First-principles data

| crystal | space group | system | theory | remark | maximum zone-center phonon frequency (no LO-TO splitting) [cm-1] | measured |
|---|---|---|---|---|---|---|
| ordered In₀.₅Ga₀.₅P₀.₅As₀.₅ | P3m1 | +1.6% (101̄0) biaxial strain | GFN1-xTB (tight binding) | without LO-TO splitting | 363 | - |
| ZrCo₃B | Pm3̄m | - | DFT-PBEsol | without LO-TO splitting | 691 | - |
| ZrCoSi₂ | R3̄m | - | DFT-PBEsol | without LO-TO splitting | 404 | - |
| BaPt | R3̄m | - | PET-OMat-S (machine-learned potential) | without LO-TO splitting | 142 | - |
| Sr₂CaZn | P4mm | - | SevenNet-0 (machine-learned potential) | without LO-TO splitting | 142 | - |
| Cu₂CdTiS₂Te₂ | Fmm2 | at p = 2 GPa | MACE-MPA-0 (machine-learned potential) | without LO-TO splitting | 362 | - |
| ordered Ba₀.₅Sr₀.₅Te | R3m | - | PET-MAD-S 1.6 (machine-learned potential) | without LO-TO splitting | 145 | - |
| Au3Sn6BiSb2 | C2/m | - | DFT-PBEsol | without LO-TO splitting | 131 | - |
| Y₂H₂SeS₃ | Pm | - | HSE06+D3(BJ) | without LO-TO splitting | 2665 | - |
| MnP-type NiGe | - | ε_[001] = +1%, uniaxial | PET-OMAD-S (machine-learned potential) | without LO-TO splitting | 276 | - |
| BaIr₂BAs | I4mm | - | hybrid DFT (HSE06) | without LO-TO splitting | 481 | - |
| Rb4SSe | P4/mmm | -0.5% biaxial strain in the (001) plane | DFT-PBEsol | without LO-TO splitting | 159 | - |
| BN | P6̄m2 | ε_[11̄00] = -4.5%, uniaxial | r2SCAN+rVV10 | without LO-TO splitting | 1501 | unstrained BN (hexagonal, P63/mmc): highest zone-centre phonon = 1370 cm⁻¹ (Lorentz oscillator parameters from literature infrared data) |
| SrLaNaSSe₂ | Cmcm | with the lattice vectors of SrLaAgSSe₂ | DFT (r2SCAN) | without LO-TO splitting | 312 | - |
| AgCNS | R3m | - | DFT (r2SCAN) | without LO-TO splitting | 2204 | AgCNS (C2/c): highest zone-centre phonon = 2150 cm⁻¹ (powder, Raman) |
| TaVPt₆ | Cmmm | - | PET-OMat-S (machine-learned potential) | without LO-TO splitting | 183 | - |
| In₂ZrCl₆ | P3̄m1 | - | r2SCAN+rVV10 | without LO-TO splitting | 333 | - |
| PtNi₂Al | I4̄m2 | - | hybrid DFT (HSE06) | without LO-TO splitting | 305 | - |
| Te | P3₁21 | shear strain of +1.5% between the [0001] and [11̄00] directions | DFT-PBEsol | doubtful: it relaxed to a cell whose proportions differ from the given one's by over 8%; without LO-TO splitting | 127 | unstrained Te (hexagonal (trigonal) tellurium, P3121): highest zone-centre phonon = 141.1 cm⁻¹ (Raman) |
| GeS₂ | P4₁2₁2 | - | DFT (r2SCAN) | without LO-TO splitting | 432 | - |
| Na₂HfF₆ | P3̄1m | - | DFT (r2SCAN) | without LO-TO splitting | 589 | - |
| CuIr₃ | Cmmm | ε_[100] = +1.2%, uniaxial | hybrid DFT (HSE06) | without LO-TO splitting | 219 | - |
| SnTe | Pnma | at p = 2 GPa | rVV10 | without LO-TO splitting | 135 | - |
| BaSnF6 | Fm-3m | -1.6% biaxial strain in the (001) plane | PET-MAD-S 1.6 (machine-learned potential) | without LO-TO splitting | 613 | - |